First-principles data

formula  space group  case  functional  remark  result  lab value
Au  Cmcm  -  r2SCAN  -  bulk modulus B 150 GPa  Au (Fm-3m): bulk modulus = 173 GPa
monoclinic KLiPb$_{2}$S$_{3}$  Cm  -  PBEsol  doubtful  reciprocal of the direction-averaged inverse hole effective mass 2.803 m_e  -
tetragonal CoNi$_{3}$Ge$_{2}$  P4mm  +2.4% biaxial strain in the (001) plane, other dimensions held  WC  -  density of states within about 0.2 eV of the Fermi energy 0.754 states/eV per atom  -
tetragonal C$_{2}$HgN$_{2}$  I$\bar{4}$2d  at 2 GPa  r2SCAN+D3(BJ)  -  V/N 17.8 A^3/atom  C2HgN2 (I-42d) at ambient pressure: volume = 20.64 Å³/atom (diffraction)